{"formula": "ZnAuPd", "sg": "I4mm, #107", "case": "+0.75% biaxial strain in the (001) plane", "xc": "PET-OMAD-S (machine-learned potential)", "volume per atom [Å³ per atom]": 14.8}
{"formula": "ordered Ba3In2As0.5P3.5", "sg": "P1, #1", "xc": "DFT-PBEsol", "mh* (harmonic average over directions) [mₑ]": 0.358, "Voigt–Reuss–Hill shear modulus [GPa]": 22.42, "VRH Young's modulus [GPa]": 57.47, "maximum phonon frequency at Γ (simulation cell) [cm^-1]": 311.8, "Ba3In2P4–Ba3In2As4 mixing energy (C2/c endmembers as reference) [meV atom⁻¹]": -3.113, "Poisson's ratio νH in the Hill approximation": 0.282}
{"formula": "ordered SnS0.5Se1.25Te0.25", "sg": "P3m1, #156", "xc": "optB88-vdW", "volume per atom [Å³ per atom]": 27.5}
{"formula": "Cu3Ti", "sg": "Pm-3m, #221", "xc": "HISS", "remark": "doubtful", "volume per atom [Å³ per atom]": 13.9}
{"formula": "GaAl3GeAs2Se", "sg": "Cm, #8", "xc": "GW (G0W0@HSE06)", "calculated energy band gap [eV]": 2.06}
{"formula": "PbTlTeI", "sg": "R3m, #160", "xc": "vdW-DF-cx", "volume per atom [Å³ per atom]": 37.3}
{"formula": "V4NbZr", "sg": "F-43m, #216", "xc": "DFT-PBEsol", "volume per atom [Å³ per atom]": 15.3}
{"formula": "W4Ta", "sg": "R-3m, #166", "case": "-1% biaxial strain in the (11-20) plane", "xc": "DFT (LDA)", "near-Fermi-level density of states (DOS, window half-width ≈ 0.2 eV) [states/eV per atom]": 0.397}
{"formula": "V5TiC4N2", "sg": "C2, #5", "xc": "PET-OMAD-S (machine-learned potential)", "enthalpy of formation [eV atom⁻¹]": -0.86}
{"formula": "SiO2", "sg": "C2221", "experiment": "SiO2 (alpha quartz, P3121): formation enthalpy -3.1471 eV/atom", "xc": "r²SCAN+rVV10", "remark": "doubtful: it includes the strain energy of another functional's geometry", "enthalpy of formation [eV atom⁻¹]": -3.07}
{"formula": "Zr3SeTe5", "sg": "P3m1", "case": "+0.8% biaxial strain in the (0001) plane", "xc": "r²SCAN+D3(BJ)", "volume per atom [Å³ per atom]": 30.3}
{"formula": "BSF", "sg": "P3m1", "xc": "RPA@r²SCAN", "enthalpy of formation [eV atom⁻¹]": -1.62}
{"formula": "Sn2ZrO6", "sg": "P-31m, #162", "xc": "DFT-PBEsol", "frequency of the lowest Γ-point optical mode (negative values denote imaginary frequencies) [cm^-1]": 99.10, "relative permittivity εr (electronic contribution, averaged over directions)": 4.800, "lattice thermal conductivity at 300 K, averaged over x, y and z [W/m-K]": 15.91, "lattice thermal conductivity perpendicular to the c axis at 300 K [W/m-K]": 16.42, "lattice contribution to the c-axis thermal conductivity at 300 K [W/m-K]": 14.89, "directionally averaged lattice thermal conductivity at 300 K without isotope scattering [W/m-K]": 16.34}
{"formula": "CaO", "sg": "P63/mmc", "case": "-0.75% biaxial strain in the (0001) plane", "experiment": "unstrained CaO (Fm-3m): smallest direct gap 7.08 eV (assigned to Γ though others put the least direct gap at X, at an unstated temperature)", "xc": "hybrid DFT (HSE06)", "calculated smallest valence-to-conduction band gap at the same k-point [eV]": 5.204}
{"formula": "SnPb2CaTe4", "sg": "P4/mmm, #123", "case": "+2.4% biaxial strain in the (001) plane, other dimensions held", "xc": "DFT (r2SCAN)", "mean nearest-neighbor separation [Å]": 3.249, "minimum distance from Ca to its nearest neighbors [Å]": 3.247, "longest Ca bond length in the first coordination shell [Å]": 3.306}
{"formula": "ordered Cd0.25Hg0.75Se0.5Te0.5", "sg": "Cmm2, #35", "xc": "DFT-PBEsol", "frequency of the lowest Γ-point optical mode (negative values denote imaginary frequencies) [cm^-1]": 10.87}
{"formula": "TlNa2KBrCl3", "sg": "Pm, #6", "case": "-1.5% biaxial strain in the (001) plane", "xc": "SevenNet-0 (machine-learned potential)", "strain energy Es [meV atom⁻¹]": 1.143, "direction-averaged in-plane stress σip (positive for tension) [GPa]": -0.425}
{"formula": "BaLi2Na2P2", "sg": "R-3m, #166", "xc": "DFT (r2SCAN)", "remark": "without LO-TO splitting", "highest optical phonon frequency at Γ [cm^-1]": 353}
{"formula": "ordered Al0.5Ga0.5As0.5Sb0.5", "sg": "Cc, #9", "xc": "MACE-MPA-0 (machine-learned potential)", "bulk modulus K [GPa]": 56}
{"formula": "LiRbSe", "sg": "P4/nmm, #129", "xc": "PET-OMAD-S (machine-learned potential)", "volume per atom [Å³ per atom]": 25.8}
{"formula": "LuY2LaO6", "sg": "P3m1, #156", "xc": "hybrid DFT (HSE06)", "calculated smallest valence-to-conduction band gap at the same k-point [eV]": 5.836}
{"formula": "SnCaSe2", "sg": "R-3m, #166", "xc": "DFT-PBEsol", "enthalpy of formation [eV atom⁻¹]": -1.20}
{"formula": "GaCl2Br", "sg": "C2/m, #12", "xc": "r²SCAN+D3(BJ)", "cell length a [Å]": 11.95, "c-axis length [Å]": 7.156, "ρ_calc [g/cm^3]": 2.998, "mean nearest-neighbor separation [Å]": 2.201, "lattice angle β of the conventional cell [deg]": 125.0, "minimum distance from Br to its nearest neighbors [Å]": 2.265}
{"formula": "KLuTe2", "sg": "R-3m", "xc": "DFT (r2SCAN)", "volume per atom [Å³ per atom]": 34.4}
{"formula": "beta1-NdMg3", "xc": "LDA+U", "remark": "without LO-TO splitting", "highest optical phonon frequency at Γ [cm^-1]": 214}
{"formula": "CuCN", "sg": "P6mm, #183", "case": "on the lattice of AuCN", "xc": "optB88-vdW", "remark": "without LO-TO splitting", "highest optical phonon frequency at Γ [cm^-1]": 2080}
{"formula": "V3As", "sg": "Pm-3n", "case": "on the lattice of V3P", "xc": "DFT (r2SCAN)", "mean nearest-neighbor separation [Å]": 2.368, "average As-site bond length (12 nearest neighbors) [Å]": 2.571}
{"formula": "AlMo2Ti", "sg": "F-43m, #216", "xc": "DFT (LDA)", "near-Fermi-level density of states (DOS, window half-width ≈ 0.2 eV) [states/eV per atom]": 1.045, "Fermi-surface average of vF [10⁵ m/s]": 2.565}
{"formula": "ordered Sc0.25Ga0.25Al0.5N", "sg": "P3m1, #156", "xc": "DFT (r2SCAN)", "cell length a [Å]": 3.217, "c-axis length [Å]": 10.40, "ρ_calc [g/cm^3]": 4.003, "mean nearest-neighbor separation [Å]": 1.931, "minimum distance from Sc to its nearest neighbors [Å]": 2.012, "longest Sc bond length in the first coordination shell [Å]": 2.159}
{"formula": "ordered In0.75Ga0.25Sb0.25As0.75", "sg": "Amm2, #38", "case": "+2.4% biaxial strain in the (100) plane", "xc": "DFT (r2SCAN)", "frequency of the lowest Γ-point optical mode (negative values denote imaginary frequencies) [cm^-1]": 45.65}
{"formula": "HfZr3Ge4", "sg": "Cm", "xc": "LAK", "remark": "doubtful: it includes the strain energy of another functional's geometry", "ZrGe–HfGe mixing energy (Cmcm endmembers as reference) [meV atom⁻¹]": 1.049}
{"formula": "Al8NiCu3", "sg": "Pm-3m, #221", "xc": "DFT-PBEsol", "frequency of the lowest Γ-point optical mode (negative values denote imaginary frequencies) [cm^-1]": 158.8}